Simulation summary

Q: What does GGA-PBEsol give for the bismuth indium oxide BiInO3 (Pnma, #62)?
A: The atomic volume is 13.7 Å3/atom.
In the lab, it shows a volume of 13.99 Å³/atom (diffraction).

Task: estimate the GGA-PBEsol result for As2Ga3In3Sb4 (C222, #21).
Answer: atomic volume 23.3 Å3/atom

Q: What does MACE-MPA-0 (machine-learned potential) give for CaMg2Ir intermetallic (Cmcm, #63)?
A: The atomic volume is 22.5 Å3/atom.

Task: estimate the MACE-MPA-0 (machine-learned potential) result for V12CoPd3 intermetallic (Fm-3, #202).
Answer: atomic volume 13.4 Å3/atom